DFT results

At the vdW-DF-cx level, RuCu₇ (space group Fm-3m, cubic) shows a density of electronic states g(E) within roughly 0.2 eV on either side of the Fermi level of 0.671 states/eV per atom. According to optPBE-vdW, Au₃Sn (space group P6₃/mmc, hexagonal) has a calculated energy band gap of 0.0 eV. At the HSE06+D3(BJ) level, AgAlCOCl₄ (space group P-1, triclinic) shows a bulk elastic modulus of 10 GPa. At the EAM (force field) level, CoNiAg (space group I4mm) shows a minimum optical phonon frequency ω_min at the Γ point (imaginary modes negative) of 116.6 1/cm. At the r2SCAN meta-GGA level, NiSbO2 (space group C2221) (+1% uniaxial strain along [100]) shows a density of electronic states g(E) within roughly 0.2 eV on either side of the Fermi level of 0.117 states/eV per atom, an electron spin polarization in an energy window around E_F of -65.48 %, a maximum local spin moment of 1.058 μ_B, a strain energy per atom of 0.361 meV per atom and a tension-positive uniaxial stress of 0.791 GPa. At the HSE06 hybrid DFT level, magnesium silicide (Mg₂Si) (space group P4/nmm, tetragonal) shows a calculated energy band gap of 0.0 eV. Experiment gives Mg2Si (Fm-3m) a band gap of 0.77 eV (extrapolated to 0 K). According to DFT-LDA, Ca₂MgO₃ (space group P-3m1, trigonal) has a volume of 12 A^3/atom. At the r2SCAN meta-GGA level, Ag₂GaAlO₄ (space group Pmma, orthorhombic) shows a volume of 11 A^3/atom. At the r2SCAN meta-GGA level, B3 zinc(II) oxide (-1.2% strain applied along the [001] axis) shows a volume of 12 A^3/atom. Measurements on unstrained ZnO (P63mc) find a volume of 11.80 Å³/atom (diffraction). At the r2SCAN+SOC level, MoSi₃C₄ (space group P3m1, trigonal) shows a density of electronic states g(E) within roughly 0.2 eV on either side of the Fermi level of 0.161 states/eV per atom. At the DFT (PBEsol) level, CsNaMg2P2 (space group P4mm) shows a Debye temperature from elastic constants of 244.8 K. At the SG4 level, MgBeSnPbP2As2 (space group P1) shows a bulk elastic modulus of 61 GPa. At the HSE06 hybrid DFT level, CaBi (space group P63/mmc) (-0.8% biaxial strain in the (0001) plane) shows a ⟨σ_∥⟩ (tension positive) of -0.728 GPa. According to optPBE-vdW, LaRuBN (space group P4/nmm, tetragonal) has an enthalpy of formation of -1.0 eV/atom. At the r2SCAN+D3(BJ)-ATM level, K2YO6Br (space group Fm-3m) shows a volume of 13 A^3/atom. At the HSE06 hybrid DFT level, RbHI₂ (space group I4/mcm, tetragonal) shows a minimum optical phonon frequency ω_min at the Γ point (imaginary modes negative) of 23.91 1/cm.